Simulation summary

When bismuth oxyfluoride (BiOF) in Pnma, no. 62 is calculated with r2SCAN+D4, the mass per unit volume is 9.39 g/cc and the E_compound − E_competing phases is 13 meV atom⁻¹. Experimentally, BiOF (zavaritskite, P4/nmm) has a density of 9.21 g/cm³ (from X-ray cell).

We ran r²SCAN on KNaS₂O₇ in P1, no. 1 and found that its V/N is 15.0 A^3/atom. When KNaS2O7 (P-1) is measured, the volume is 14.00 Å³/atom (diffraction).

We ran r²SCAN on Mn3SiN4 in I-42m and found that its largest site-resolved magnetic moment is 3.48 Bohr magnetons, its magnetization is 0.40 T, its magnitude of the spin polarization at the Fermi level is 91 % and its magnetic energy difference ΔE = E_other − E_FM (lowest-energy other order) is -248.4 meV per magnetic atom.

We ran r²SCAN on Cs₄Co₂Fe₂O₉ in P3̄, no. 147 and found that its mass per unit volume is 4.20 g/cc and its E_coh is 4.33 eV atom⁻¹.

We ran r²SCAN on IrGe₂ in Fm3̄m, no. 225 and found that its mass per unit volume is 10.82 g/cc, its E_compound − E_competing phases is 52 meV atom⁻¹, its E_coh is 5.18 eV atom⁻¹ and its DOS at the Fermi level is 0.38 per eV per atom.

We ran r²SCAN on MnTa₄N₅ in Cmcm, no. 63 and found that its largest site-resolved magnetic moment is 3.42 Bohr magnetons, its magnetization is 0.00 T and its magnitude of the spin polarization at the Fermi level is 0.0 %.

We ran PBE on Sc₆OsPd₂ in P6̄2m, no. 189 and found that its E_f is -0.54 eV atom⁻¹.

When U₂GeN₂ in P3̄m1, no. 164 is calculated with PBE, the V/N is 17.2 A^3/atom.

We ran PBE on EuTa₂O₆ in P3̄1m, no. 162 and found that its largest site-resolved magnetic moment is 6.62 Bohr magnetons, its magnetization is 0.63 T and its magnetic energy difference ΔE = E_other − E_FM (lowest-energy other order) is 1 meV per magnetic atom.

We ran PBE on Ba₂NiTeO₆ in R3̄m, no. 166 and found that its magnetic moment is 0.00 μB per atom.

When BaMgTeSe in P6₃mc, no. 186 is calculated with HSEsol, the E_f is -1.59 eV atom⁻¹.

When RbScS2 in R-3m is calculated with r2SCAN+rVV10, the mass per unit volume is 3.37 g/cc, the E_compound − E_competing phases is -60 meV atom⁻¹ and the E_coh is 4.82 eV atom⁻¹.

When LiRh in P6̄m2, no. 187 is calculated with r²SCAN, the modulus of rigidity is 51 GPa and the Young's modulus of elasticity is 133 GPa.

We ran r2SCAN+U on PbFe2O4 in R3 and found that its V/N is 17.4 A^3/atom.

We ran PBE on Hg₃Ni₂Te₂Cl₆ in P3̄m1, no. 164 and found that its magnetic moment is 0.00 μB per atom.

We ran r2SCAN+U+rVV10 on Co₁₀Ge₃O₁₆ in R3̄m, no. 166 and found that its V/N is 10.2 A^3/atom. When it is measured, the volume is 10.18 Å³/atom (295 K, diffraction).

When Mn₃Fe₃Si₂P in P6̄2m, no. 189 is calculated with r²SCAN, the mass per unit volume is 6.58 g/cc, the E_compound − E_competing phases is -19 meV atom⁻¹, the E_coh is 4.48 eV atom⁻¹ and the DOS at the Fermi level is 0.42 per eV per atom.

When lead fluoride (PbF₂) in P4/nmm, no. 129 is calculated with HSE06, the E_f is -2.34 eV atom⁻¹. Measurements on PbF2 (phase not stated) find a formation enthalpy of -159 kcal/mol (298 K).

When cadmium phosphorus triselenide (Cd₂P₂Se₆) in R3̄, no. 148 is calculated with DD-RSH-CAM with spin-orbit coupling, the calculated energy gap is 2.52 eV. Experiment gives it a band gap of 2.29 eV.

When MoS2 in P63/mmc is calculated with HSE06+D3, the E_f is -0.97 eV atom⁻¹. In experiments on MoS2 (P63/mmc), the formation enthalpy is -276.1 kJ/mol (single crystal, 298 K).

We ran r2SCAN+rVV10 on Ag₂TcBr₆ in R3̄, no. 148 and found that its calculated energy gap is 1.13 eV.

When phosphorus pentoxide (P₂O₅) in I2₁3, no. 199 is calculated with r²SCAN, the E_f is -2.07 eV atom⁻¹. Experimentally, P4O10 (hexagonal, R3c) has a formation enthalpy of -2984 kJ/mol (single crystal, 298.15 K, relative to white phosphorus).

We ran HSE06 on P4SeS5 in C2221 and found that its calculated energy gap is 2.95 eV.

We ran PBE0 on PbLuAgF₆ in Imm2, no. 44 and found that its V/N is 15.3 A^3/atom.

We ran r²SCAN on Ba₂MgCoO₆ in Fm3̄m, no. 225 and found that its magnetic moment is 0.30 μB per atom.

When SrHg(CO₃)₂ in P2₁/c, no. 14 is calculated with DD-r2SCANH with spin-orbit coupling, the difference between the lowest direct and fundamental band gaps (E_dir − E_g) in DD-r2SCANH is 0.14 eV.

When Cs₅Au₂Bi in C2/m, no. 12 is calculated with PBE, the magnetic moment is 0.00 μB per atom.

We ran r²SCAN on FeCo₂Be in Fm3̄m, no. 225 and found that its modulus of rigidity is 90 GPa and its Young's modulus of elasticity is 235 GPa.

We ran r²SCAN on MnV₂O₇ in R3̄, no. 148 and found that its magnetic moment is 0.00 μB per atom.

We ran r²SCAN on K2SO3 in P-3m1 and found that its V/N is 17.7 A^3/atom.

We ran r²SCAN on europium(II) tetraborate (EuB₄O₇) in C2, no. 5 and found that its E_f is -2.78 eV atom⁻¹.

When FeCoSi in Pnma, no. 62 is calculated with r²SCAN, the largest site-resolved magnetic moment is 2.41 Bohr magnetons, the magnetization is 1.14 T, the magnitude of the spin polarization at the Fermi level is 28 % and the magnetic energy difference ΔE = E_other − E_FM (lowest-energy other order) is 37 meV per magnetic atom.